At the DFT-LDA level, titanium mononitride shows a volume of 9.1 Å³ per atom. When it is measured, the volume is 9.49 Å³/atom (diffraction).

At the PBE+D3 level, hcp aluminium shows a volume of 16.2 Å³ per atom. Measurements on Al (Fm-3m) find a volume of 16.41 Å³/atom (diffraction).